First-principles data

Rh₂Si in Pnma / r2SCAN meta-GGA / E_form of the lowest-energy stoichiometric antisite pair 3.23 eV
Zr2Ni12P7 in P-6, (12-31) surface, slab: large / the study of adsorption in BEEF-vdW (on RPBE's structures) / BEEF-vdW ensemble spread of the F* binding energy 0.21 eV
Tl2ZrTe3 in C2/m / r2SCAN+rVV10 / bulk modulus 34 GPa
TiZnGa₂ in P4/mmm / r2SCAN meta-GGA / formation energy -0.4 eV/atom
HfZr₂Bi₃ in Cmcm, (010) facet / the study of adsorption in HSE06+D4 (starting from r2SCAN's structures) / E_ads(H) from HSE06+D4 -1.11 eV
orthorhombic lanthanum indate, interstitial F / r2SCAN meta-GGA / partial atomic volume of a single added F atom 9.1 Å³ / ΔM_tot of the cell on adding one F atom 1 μ_B
Ba₂HfO₄ in I4/mmm / RPA on RPBE's orbitals, for r2SCAN's lowest face / γ_RPA 0.67 J/m^2
SiTeS in C2/m / r2SCAN+rVV10 / formation energy -0.4 eV/atom
BiInSe₃ in R3m / r2SCAN+rVV10 / formation energy -0.6 eV/atom
Al₄SnO₇ in Pmn2₁ / r2SCAN meta-GGA / formation energy -2.9 eV/atom
BaCuSn2 in Cmcm / r2SCAN meta-GGA / formation energy -0.5 eV/atom
YIn₃S₆ in R3 / r2SCAN meta-GGA / volume 23 Å³ per atom
CuHg₂AlTe₄ in I4̄, (102) facet / r2SCAN+rVV10 / surface energy σ 0.4 J/m^2
stibnite antimony trisulfide / G0W0@r2SCAN / calculated G0W0 band gap 1.92 eV; vs experimental value: band gap = 1.63 eV (300 K, direct)
cubic hafnium oxide / r2SCAN meta-GGA / volume 11 Å³ per atom; vs experimental value: volume = 11.15 Å³/atom (diffraction)
CoSc₈Al₇F₄₈ in R3̄ / r2SCAN meta-GGA (remark: the magnetic order is undecided) / maximum local magnetic moment 3.13 μ_B / spontaneous magnetization 0.06 T / FM stabilisation energy against the most favourable competing order 0.0 meV per magnetic atom